Simulation summary

Crystal	Symmetry	Case	Theory	Remark	Result	experiment
C$_{32}$H$_{26}$P$_{2}$O$_{4}$	P-1	-	vdW-DF3-opt2	-	atomic volume 9.2 A^3/atom	-
hafnium trisulphide	Cmcm	-	r²SCAN	-	conduction-band effective mass 0.63 m₀	-
ordered Al$_{0.25}$Ga$_{0.75}$SBr	Cm	-	DFT-LDA	-	directionally averaged hole effective mass (harmonic mean) 1.069 m₀	-
BeMnSe$_{2}$	I-42d	-	r²SCAN	-	directionally averaged hole effective mass (harmonic mean) 0.685 m₀; maximum local spin moment 4.329 Bohr magnetons; median optical transition energy 6.262 eV	-
Nb$_{5}$CoRu$_{5}$Pt	Imm2	-	rVV10	doubtful: it includes the strain energy of another functional's geometry	E$_{f}$ -0.24 eV atom⁻¹	-
RbAlSe$_{2}$O$_{8}$	P-3m1	pressure: 8 GPa	HSE	-	calculated band-gap energy 5.43 eV	-
ordered Zn$_{2}$Si$_{0.5}$Ge$_{0.5}$O$_{4}$	C2/m	-	HSE	-	calculated lowest direct band-gap energy E$_{dir}$ 3.691 eV; median optical transition energy 12.65 eV	-
Li$_{4}$Co$_{3}$IrTe$_{8}$	R-3m	-	r²SCAN	-	E$_{f}$ -0.33 eV atom⁻¹	-
orthorhombic antiperovskite Sr$_{3}$SiO	-	-	GGA-PBEsol	-	atomic volume 24.9 A^3/atom	volume 25.54 Å³/atom (diffraction)
C$_{24}$H$_{18}$NPS	P-1	pressure: 2 GPa	rVV10	-	directionally averaged hole effective mass (harmonic mean) 3.566 m₀	-
Sc$_{2}$FeIr	P4/mmm	-	GGA-PBEsol	-	E$_{f}$ -0.55 eV atom⁻¹	-
MgZr$_{4}$N$_{5}$	Immm	(001) in-plane biaxial strain of +1.5%	HSE	-	DOS near E$_{F}$ (about ±0.2 eV) 0.211 states/eV per atom; energy relative to the unstrained structure 8.718 meV/atom; avg. in-plane stress (+ = tension) 7.814 GPa	-